First-principles data

ZrFeCo (space group Imma) | r²SCAN | average volume per atom: 14.4 Å^3/atom
Pd2SnAs (space group P2_1/c, #14) | r²SCAN | average volume per atom: 18.4 Å^3/atom
ScTi4N5 (space group C2/m, #12) | r²SCAN | average volume per atom: 9.8 Å^3/atom
LiCeTiO4 (space group P4/nmm) | r²SCAN | average volume per atom: 12.1 Å^3/atom
K2GeSi6O15 (space group Cc, #9) | r²SCAN | average volume per atom: 13.3 Å^3/atom [lab value: volume = 13.29 Å³/atom (diffraction)]
Ba8Ca3Nb5O24 (space group I4/mmm, #139) | r²SCAN | average volume per atom: 14.9 Å^3/atom
Li3MgGe (space group R3m) | r2SCAN+rVV10 | average volume per atom: 16.8 Å^3/atom
Rb3SbO3 (space group P2_13, #198) | r2SCAN+rVV10 | average volume per atom: 23.1 Å^3/atom
Cu2ZnIn2S5 (space group Cm, #8) | r2SCAN+rVV10 | average volume per atom: 20.6 Å^3/atom
CoP2O6 (space group C2/c, #15) | r²SCAN | average volume per atom: 11.8 Å^3/atom [lab value: volume = 11.84 Å³/atom (diffraction)]
Cu3In2GaSe6 (space group C2) | r²SCAN | average volume per atom: 23.6 Å^3/atom
TiFeCo2 (space group Fm-3m) | r²SCAN | average volume per atom: 12.3 Å^3/atom